Calculated properties

r2SCAN+rVV10 predicts that hexagonal MoWO$_{4}$ (space group P$\bar{6}$m2, hexagonal) has a calculated band gap of 0.49 eV.
rVV10 gives W3MoSe8 (space group Imm2) (-3% uniaxial strain along [001]) a calculated band gap of 0.91 eV.
GGA-PBEsol predicts that Nb2VN3 (space group P-6m2) (+1.2% biaxial strain in the (0001) plane) has a calculated band gap of 0.00 eV.
HSE06@PBE gives monoclinic Hf$_{2}$Li$_{6}$Se$_{7}$ (space group C2/c, monoclinic) a calculated band gap of 2.52 eV.
mBJ gives monoclinic TiGeSiO$_{6}$ (space group P2, monoclinic) (-3% biaxial strain in the (001) plane, other dimensions held) a calculated band gap of 5.46 eV.
HSE03 predicts that trigonal ScLaO$_{3}$ (space group P3m1, trigonal) has a calculated band gap of 4.80 eV. Experiment gives ScLaO3 (Pnma) a band gap of 6.0 eV (onset of optical conductivity).
HSEsol predicts that trigonal MgGeN$_{2}$ (space group P3m1, trigonal) has a calculated band gap of 1.37 eV. Experiment gives MgGeN2 (Pna21) a band gap of 4.28 eV (film, optical transmittance).
r2SCAN+rVV10 gives monoclinic YI$_{3}$ (space group C2/m, monoclinic) a calculated band gap of 2.88 eV.
GGA-PBE predicts that monoclinic Cr$_{2}$F$_{5}$ (space group C2/c, monoclinic) (-1.5% uniaxial strain along [010]) has a calculated band gap of 0.29 eV.
WC predicts that argutite (GeO$_{2}$) (-3.6% uniaxial strain along [001], other dimensions held) has a calculated band gap of 2.19 eV. When unstrained GeO2 (rutile, P42/mnm) is measured, the band gap is 4.68 eV (10 K, optical absorption).
B3LYP predicts that monoclinic Sn$_{5}$S$_{3}$Se$_{7}$ (space group Cm, monoclinic) (+2.4% biaxial strain in the (010) plane) has a calculated band gap of 1.57 eV.
GGA-PBE predicts that B1 LaP (+2.4% biaxial strain in the (001) plane) has a calculated band gap of 0.00 eV.
GGA-PBEsol gives tetragonal PbMgCa$_{2}$Ge$_{2}$ (space group P$\bar{4}$m2, tetragonal) (P-4m2 order with 33% unlike pairs) a calculated band gap of 0.00 eV.
HSE predicts that triclinic Al$_{2}$In$_{4}$As$_{5}$Sb (space group P1, triclinic) has a calculated band gap of 0.52 eV.
DFT-LDA gives trigonal NbTaWC$_{3}$ (space group P3m1, trigonal) a calculated band gap of 0.00 eV.
revPBE predicts that antifluorite Mg2Sn (space group Fm-3m) (+4.5% shear strain between [001] and [110]) has a calculated band gap of 0.00 eV. In the lab, unstrained Mg2Sn (antifluorite, Fm-3m) shows a band gap of 0.35 eV (at 0 K).
PBE0@PBE predicts that Rb2AgSbCl6 (space group Fm-3m) (-2.4% biaxial strain in the (111) plane) has a calculated band gap of 2.85 eV.
HSE06@PBE predicts that ZnS (space group P63mc) has a calculated band gap of 3.40 eV. When ZnS (phase not stated) is measured, the band gap is 3.7 eV (298 K).
PBE+D3 predicts that cubic SnCs$_{2}$I$_{6}$ (space group Fm$\bar{3}$m, cubic) (+0.5% biaxial strain in the (110) plane) has a calculated band gap of 0.27 eV.
r²SCAN predicts that tetragonal ZnCa$_{4}$O$_{5}$ (space group I4/mmm, tetragonal) has a calculated band gap of 3.10 eV.
GGA-PBE gives anatase-type ZrO$_{2}$ (+0.5% uniaxial strain along [001]) a calculated band gap of 3.83 eV. In the lab, unstrained ZrO2 (phase not stated) shows a band gap of 5.8 eV.
HSE predicts that monoclinic TiLi$_{2}$O$_{3}$ (space group C2/c, monoclinic) (-2.4% biaxial strain in the (001) plane) has a calculated band gap of 3.92 eV.
HSE gives hexagonal PrLaCl$_{6}$ (space group P$\bar{6}$, hexagonal) a calculated band gap of 4.54 eV.
HSE predicts that trigonal Zn$_{2}$STe (space group P3m1, trigonal) has a calculated band gap of 1.27 eV. Measurements on ZnS0.5Te0.5 (alloy) find a band gap of 2.36 eV.
GGA-PBE predicts that orthorhombic Ru$_{2}$CTe (space group Pmn2$_{1}$, orthorhombic) (+0.8% biaxial strain in the (001) plane) has a calculated band gap of 0.00 eV.
r²SCAN gives CsTlSnF6 (space group P3m1) a calculated band gap of 5.52 eV.
GGA-PBE gives orthorhombic TaInO$_{4}$ (space group Cmmm, orthorhombic) (+2% biaxial strain in the (100) plane, other dimensions held) a calculated band gap of 2.33 eV.
B3LYP predicts that orthorhombic ZnCd$_{3}$Te$_{2}$Se$_{2}$ (space group Cmm2, orthorhombic) (+0.75% uniaxial strain along [010]) has a calculated band gap of 1.88 eV.
WC gives trigonal Al$_{5}$YN$_{6}$ (space group P$\bar{3}$m1, trigonal) a calculated band gap of 0.21 eV.
HSE06@PBE gives SnGe2Se3 (space group C2/m) a calculated band gap of 0.00 eV.
GW (G0W0 from PBE) predicts that orthorhombic TiGeO$_{4}$ (space group Cmmm, orthorhombic) has a calculated band gap of 2.86 eV.
GGA-PBEsol gives tetragonal Hf$_{3}$CaSr$_{2}$O$_{9}$ (space group P4/mmm, tetragonal) (at 4.5 GPa) a calculated band gap of 3.70 eV.